Calculated properties

According to vdW-DF2, Cs2HgSe in Fm-3m has a bulk modulus of 18 GPa.

At the PBEsol level, CoPtSi2 in Pmc2_1 shows a density of states within about 0.2 eV of the Fermi level of 0.225 states/eV per atom, a shear modulus (Hill average) of 101.1 GPa, a Young's modulus (Hill average) of 260.7 GPa, a Poisson's ratio (Hill average) of 0.289, a longitudinal speed of sound in a polycrystal of 5.879 km/s and a transverse speed of sound in a polycrystal of 3.203 km/s.

According to HSE06, Ga5AlP4Sb2 in Pmm2 ((001) plane strained biaxially by +1.5%, remaining dimensions unchanged) has a calculated smallest direct gap of 1.031 eV, an energy relative to the unstrained cell of 5.324 meV/atom and a mean in-plane stress, positive in tension of 2.391 GPa.

At the r2SCAN+SOC level, RuTaCN in Amm2 shows a calculated band gap of 0.0 eV.

At the r2SCAN level, SrRuO4F in C2/m shows a lowest optical phonon at the zone centre (negative if imaginary) of 23.64 cm⁻¹.

According to HSE06, PtSiGe in Pmn21 has a density of states within about 0.4 eV of the Fermi level of 0.264 states/eV per atom, a shear modulus (Hill average) of 72.04 GPa, a Young's modulus (Hill average) of 185.9 GPa, a highest zone-centre vibration of the computed cell of 402.2 cm⁻¹, an energy of mixing from PtGe2 and PtSi2 in the Pnnm structure of -2.967 meV/atom and a Poisson's ratio (Hill average) of 0.290.

At the r2SCAN level, InGa6P7 in R3m (at 4 GPa) shows a change in volume of -4.250 %.

According to HSE06, Ag2CuAl3 in Cmmm has a volume of 16 Å³/atom.

According to MACE-MPA-0 (machine-learned potential), Li2Mg2TlGaO6 in C2 ((001)-plane biaxial strain: -0.75%) has a volume of 10 Å³/atom.

At the PBEsol level, Rb2MgCl4 in I4/mmm shows a volume of 28 Å³/atom.

According to PET-MAD-S 1.6 (machine-learned potential), CaZrHf2O7 in C2 ((001)-plane biaxial strain: +1%) has a lowest optical phonon at the zone centre (negative if imaginary) of 46.55 cm⁻¹.

According to PBEsol, ZnMoO4 in P2/c has a volume of 11 Å³/atom. Experimentally, ZnMoO4 (P-1) has a volume of 14.27 Å³/atom (diffraction).

At the SevenNet-0 (machine-learned potential) level, CdPtNiPb in F-43m shows a bulk modulus of 120 GPa.

At the PBEsol level, WNiIrRh in I-4m2 shows a density of states within about 0.2 eV of the Fermi level of 0.898 states/eV per atom, a mean Fermi velocity of 3.314 10⁵ m/s, a shear modulus (Hill average) of 149.1 GPa, a Young's modulus (Hill average) of 387.6 GPa, an elastic constant C11 of 444.4 GPa and an elastic constant C12 of 250.1 GPa.

According to PBEsol, Cs3TaS2Se2 in Fmm2 ((001)-plane biaxial strain: -1%) has an energy relative to the unstrained cell of 0.907 meV/atom and a mean in-plane stress, positive in tension of -0.395 GPa.

At the SevenNet-l3i5 (machine-learned potential) level, Mg2ThS4 in Cmmm shows a shear modulus (Hill average) of 22.56 GPa, a Young's modulus (Hill average) of 58.57 GPa, a Poisson's ratio (Hill average) of 0.298, a longitudinal speed of sound in a polycrystal of 4.310 km/s, a transverse speed of sound in a polycrystal of 2.312 km/s and an elastic Debye temperature of 270.3 K.

At the r2SCAN+rVV10 level, TiNbMoZn in P4mm (-1% strain applied along the [001] axis) shows a volume of 16 Å³/atom.

At the HSE06 level, Ti2CoIr3 in R-3m (remark: doubtful: the cells may be in different spin or electronic states, so their differences needn't come from the stated change; without LO-TO splitting) shows a highest zone-center phonon frequency of 328 cm-1.

According to LAK, CsCaI3 in Cmcm has a calculated smallest direct gap of 4.033 eV.

According to vdW-DF3-opt2, Cs2PbF6 in P-3m1 has a volume of 20 Å³/atom.

According to r2SCAN, Nb5Pd in Cmmm has a volume of 17 Å³/atom.

According to PET-OMat-S+D3(BJ) (machine-learned potential), In2GaN3 in P-3m1 has a volume of 12 Å³/atom.

According to HSE06, MgHgZn2S4 in R3m has a calculated smallest direct gap of 1.945 eV.

According to HSE06, Lu7InO12 in Pm (on the lattice of Sc7InO12) has a calculated smallest direct gap of 4.525 eV.

According to HISS+SOC, GaAl3As2Sb2 in P3m1 has a volume of 26 Å³/atom.

At the HSE06 level, Sc3Se2S2 in C2/m ((001)-plane biaxial strain: +1%) (remark: without LO-TO splitting) shows a highest zone-center phonon frequency of 313 cm-1.

According to PBEsol, Rb3AuSeS in R3c (remark: doubtful) has a hole mass (harmonic mean over directions) of 3.922 m_e.

According to HSE06, TaNi2 in P6/mmm has a density of states within about 0.2 eV of the Fermi level of 0.688 states/eV per atom and a mean Fermi velocity of 6.865 10⁵ m/s.

At the r2SCAN level, Au3Ag in Pmm2 (at p = 1.5 GPa) shows a lattice constant a of 2.905 Å, a lattice constant b of 4.788 Å, a lattice constant c of 4.979 Å, a density of 16.75 g/cm³, a mean distance to the nearest neighbour of 2.879 Å and a shortest distance from Au to its first shell of neighbours of 2.877 Å.

At the MACE-MPA-0 (machine-learned potential) level, Hf2PbSiO8 in Cmm2 (remark: without LO-TO splitting) shows a highest zone-center phonon frequency of 750 cm-1.

According to BEEF-vdW, Zr3Rh6Fe2Co in C2/m (remark: not the ground state; doubtful) has a formation energy of -0.5 eV/atom.

At the r2SCAN level, Cd5ZnS4Se2 in Cm shows a volume of 25 Å³/atom.